First-principles data

Q: What does r²SCAN give for Ru2B3 (P63/mmc) (at 15 GPa)?
A: The a is 2.860 Å, the unit-cell parameter c is 12.65 Å, the volumetric mass density is 8.691 g/cm^3, the nearest-neighbor distance averaged over all atoms is 2.024 Å, the shortest bond length from Ru to its first coordination sphere is 2.157 Å and the maximum first-shell bond length around ruthenium is 2.160 Å.
When Ru2B3 (W2B5 type, P63/mmc) at ambient pressure is measured, a = 2.904, c = 12.812 Å (arc-melted, X-ray powder diffraction). When Ru2B3 (hexagonal, P63/mmc) at ambient pressure is measured, the density is 8.32 g/cm³ (theoretical density from lattice).

Task: estimate the mBEEF result for WV2S4Se2 (P-6m2) (on the lattice of WTa2S4Se2).
Answer: average DOS within approximately ±0.2 eV of the Fermi level 0.155 states/eV per atom, near-E_F spin polarization 55.73 % and largest single-site spin moment (m_max) 1.270 μB

Task: estimate the HSE result for Cs3ScF6 (Fm-3m).
Answer: strong optical absorption onset E_onset at 10 μm⁻¹ 9.609 eV, reflectance (589 nm) 3.573 %, n(589 nm) 1.466, extinction coefficient k at 589 nm 0.000, n(193 nm) 1.564 and extinction coefficient k at 193 nm 0.000

Q: What does r²SCAN give for Ir4Pd5 (I4/mmm)?
A: The average DOS within approximately ±0.2 eV of the Fermi level is 1.122 states/eV per atom.

Task: estimate the r²SCAN result for Ba2PtO2F2 (I4/mmm).
Answer: a 4.147 Å, unit-cell parameter c 14.15 Å, volumetric mass density 7.366 g/cm^3, nearest-neighbor distance averaged over all atoms 2.390 Å, shortest bond length from Ba to its first coordination sphere 2.628 Å and maximum first-shell bond length around barium 2.828 Å

Q: What does SCAN+rVV10 give for Au8Ag (I4/mmm) (+1% uniaxial strain along [110]) (remark: doubtful)?
A: The average DOS within approximately ±0.2 eV of the Fermi level is 0.247 states/eV per atom.

Q: What does GGA-PBEsol give for Li2GaMnSe4 (P2/m) (spins alternating (001) planes)?
A: The atomic volume is 18 Å³ per atom.

Task: estimate the PBEsol+DMFT result for FeCo4Ni (P6/mmm) (on the lattice of FeCo4Pt).
Answer: maximum dynamically screened moment of a d shell in the paramagnetic state 2.447 μB and max. instantaneous d moment 2.714 μB

Task: estimate the r2SCAN+rVV10 result for Ge2Ga2Te5 (P-3m1).
Answer: average DOS within approximately ±0.2 eV of the Fermi level 0.336 states/eV per atom

Q: What does GGA-PBEsol give for Cu2HgSiSeTe3 (Cm)?
A: The average DOS within approximately ±0.2 eV of the Fermi level is 0.026 states/eV per atom.

Task: estimate the GFN1-xTB (tight binding) result for W2Pt2S6TeSe (Cm).
Answer: average DOS within approximately ±0.4 eV of the Fermi level 0.278 states/eV per atom

Q: What does SevenNet-0 (machine-learned potential) give for MnNi2 (Cm) (remark: without LO-TO splitting)?
A: The highest phonon wavenumber at q = 0 (without LO–TO splitting) is 267 cm^-1.

Q: What does HSE give for Cu2SnTe3 (Imm2) (at 2 GPa)?
A: The atomic volume is 28 Å³ per atom.

Q: What does N12 give for Mg4SSe2Te (Aem2)?
A: The extinction coefficient k at 193 nm is 1.889 and the n_∞ (orientational average) is 2.180.

Q: What does rev-vdW-DF2 give for HBr phase III (Cmc21) (-1.2% biaxial strain in the (001) plane)?
A: The atomic volume is 22 Å³ per atom.
In the lab, unstrained HBr (Cmc21) shows a volume of 23.36 Å³/atom (diffraction).

Q: What does r²SCAN give for Pt3Ni4Cu (I4/mmm) (at 5 GPa)?
A: The net magnetization is 0.5 μ_B/atom.

Q: What does PBEsol+DMFT give for HfMo2 (Fd-3m)?
A: The maximum dynamically screened moment of a d shell in the paramagnetic state is 0.000 μB, the max. instantaneous d moment is 1.759 μB and the mass enhancement m*/m is 1.067.

Q: What does r²SCAN give for Zr4Hf5Ti3V4 (I4mm) (remark: doubtful: it includes the strain energy of another functional's geometry)?
A: The enthalpy of formation is 0.2 eV per atom.

Task: estimate the r²SCAN result for YSc2InN (P4/mmm).
Answer: atomic volume 19 Å³ per atom

Task: estimate the r2SCAN+D4 result for C2N2O (Cmce).
Answer: lowest q = 0 optical phonon frequency ν_opt (minus sign if imaginary) -54.00 cm^-1, orientationally averaged electronic relative permittivity ε_r,∞ 2.058 and n_∞ (orientational average) 1.435

Task: estimate the r²SCAN result for Sr2CaMgCl8 (Cmmm) (+1% biaxial strain in the (100) plane).
Answer: E_strain 0.995 meV atom⁻¹ and direction-averaged in-plane stress σ_ip (positive for tension) 0.705 GPa

Q: What does HSEsol give for TiNi5 (C2/m)?
A: The average DOS within approximately ±0.2 eV of the Fermi level is 0.483 states/eV per atom.

Task: estimate the DD-r2SCANH result for C6H6N2O2Te (P-1) (+2% biaxial strain in the (001) plane).
Answer: theoretical lowest direct bandgap 4.343 eV

Task: estimate the HSE result for AlVO4 (Cmcm).
Answer: theoretical E_g 4.7 eV

Q: What does GGA-PBEsol give for Ta3Co2Cu (P4/mmm)?
A: The average DOS within approximately ±0.2 eV of the Fermi level is 0.966 states/eV per atom, the arithmetic mean of the Voigt and Reuss shear moduli is 63.35 GPa, the VRH-averaged elastic modulus E is 173.7 GPa, the elastic stiffness constant C11 is 323.1 GPa, the elastic stiffness constant C12 is 163.1 GPa and the elastic stiffness constant C13 is 184.8 GPa.

Task: estimate the HSEsol result for InAu2Sb (P4/mmm).
Answer: theoretical E_g 0.0 eV

Task: estimate the WC result for SnGeAs2 (I-42d).
Answer: atomic volume 25 Å³ per atom

Task: estimate the rev-vdW-DF2 result for Sn2GeS6 (R-3) (at 4 GPa).
Answer: atomic volume 20 Å³ per atom

Task: estimate the AM05 result for Co4NiPd3 (R-3m).
Answer: net magnetization 1.1 μ_B/atom

Q: What does HSE give for MnNi2Co3 (C2/m)?
A: The theoretical E_g is 0.0 eV.

Q: What does HSE give for KWOsO6 (P312)?
A: The largest single-site spin moment (m_max) is 2.221 μB and the optical transition energy (median) is 7.693 eV.

Task: estimate the GGA-PBEsol result for Pd4In3 (R-3).
Answer: lowest q = 0 optical phonon frequency ν_opt (minus sign if imaginary) 40.16 cm^-1